Computed values

Crystal	Symmetry	Case	experiment	Theory	Remark	Result
Ge₆SiC	P3m1, #156	point defect In_Ge (site 3 of 6), substituted fraction x = 1/24	-	r2SCAN	-	density of electronic states g(E) within roughly 0.4 eV on either side of the Fermi level 0.118 states/eV per atom
Sc2AlInN4	Cm	(010) surface, 4.7 Å film	-	PBEsol	-	average distance from each atom to its closest neighbor 1.991 Å; z_max − z_min of the slab's atomic positions 3.582 Å; shortest nearest-neighbor distance 1.837 Å
copper diselenide (CuSe₂)	Pnnm, #58	-	formation enthalpy = -43.1 kJ/mol (at 298 K, by calorimetry)	PBE+D3(BJ)	doubtful: it includes the strain energy of another functional's geometry	E_f -0.1 eV/atom
monoclinic zirconium dioxide	P2₁/c, #14	-	formation enthalpy = -263.04 kcal/mol (α, monoclinic, single crystal, 298.15 K)	PBEsol	-	E_f -3.5 eV/atom
AuBe	P213	(001) surface, 7.0 Å film	-	PBEsol	-	WF 4.9 eV
TiNbN₂	P3m1, #156	point defect C_N (next to 1 Nb and 3 Ti), with 12.5% carbon	-	PBEsol	-	lattice constant a 3.216 Å; c 5.578 Å; average bond length at the dopant site (4 nearest neighbors) 2.027 Å; relative variation of the volume per atom 1.359 %
W₃HfO₈	Pmmm, #47	-	-	r2SCAN	-	theoretical energy gap 0.0 eV
CuYOTe(11-20)	P3m1, #156	slab thickness = 8.0 Å	-	PBE+U	-	E_vac − E_VBM 4.4 eV
PdNiSi2	Pmc21	(010) surface, 17.5 Å film	-	PBE	doubtful: it includes the strain energy of another functional's geometry	surface energy per unit area 1.7 J/m2
ordered Hf₀.₅Zr₀.₅N(010)	C2/m, #12	slab thickness = 4.8 Å	-	r2SCAN	doubtful: it includes the strain energy of another functional's geometry	surface energy per unit area 3.0 J/m2
In2SeS	-	sheet	-	HSE03	-	theoretical widest band gap in the vicinity of the Fermi level 2.452 eV; theoretical HOMO-LUMO energy gap ΔE_HL 2.452 eV
InAl₅P₆(010)	Cm, #8	slab thickness = 11.7 Å	-	HSE06	-	E_vac − E_CBM 4.2 eV
SnCuO₂	P4mm, #99	-	-	LDA	-	cell volume per atom 15 Å³/atom
In₃Mg(100)	I4/mmm, #139	slab thickness = 4.6 Å	-	r2SCAN	-	surface energy per unit area 0.6 J/m2
VTa₂Si₃C₆	P3m1, #156	-	-	PBE	-	density of electronic states g(E) within roughly 0.4 eV on either side of the Fermi level 0.396 states/eV per atom
SnSi₂CGe₂	P1, #1	point defect Al_Sn (next to 2 C and 2 Ge), substituted fraction x = 1/6	-	r2SCAN	-	density of electronic states g(E) within roughly 0.4 eV on either side of the Fermi level 0.107 states/eV per atom
ordered Li₂Se₀.₂₅S₀.₇₅	Pm-3m, #221	-	-	PBE	-	cell volume per atom 16 Å³/atom
Ta2Mo2SSe7	P3m1	As substituting for Se (site 4 of 7), 4.76% As	-	r²SCAN+D3(BJ)	-	lattice constant a 3.368 Å; c 25.56 Å; average bond length at the dopant site (3 nearest neighbors) 2.522 Å; relative variation of the volume per atom -0.246 %
ordered Mg₀.₅Zn₀.₅Te(11-20)	R3m, #160	slab thickness = 6.6 Å	-	PBEsol	-	average distance from each atom to its closest neighbor 2.631 Å; z_max − z_min of the slab's atomic positions 4.906 Å; shortest nearest-neighbor distance 2.567 Å
ordered Li₉Si₃.₅Ge₀.₅	P3m1, #156	-	-	PW91	-	density of electronic states g(E) within roughly 0.4 eV on either side of the Fermi level 0.202 states/eV per atom; enthalpy of mixing ΔH_mix from the P63/mmc end members Li₉Ge₄ and Li₉Si₄ 1.602 meV atom⁻¹
alpha-NaAlO2	R-3m	(11-20) surface, 7.2 Å film	-	PBEsol	-	surface energy per unit area 1.6 J/m2
epsilon-dititanium nitride	P4₂/mnm, #136	-	a = 4.945, c = 3.034 Å (database)	PBEsol	-	lattice constant a 4.904 Å; c 3.004 Å
PtAu	P4/mmm	neutral Pt vacancy, 32-atom cell, Pt-rich	-	PBE	doubtful: it includes the strain energy of another functional's geometry	formation energy 0.2 eV
NiFe	C2/m	(100) surface, 4.1 Å film	-	LDA	-	WF 4.9 eV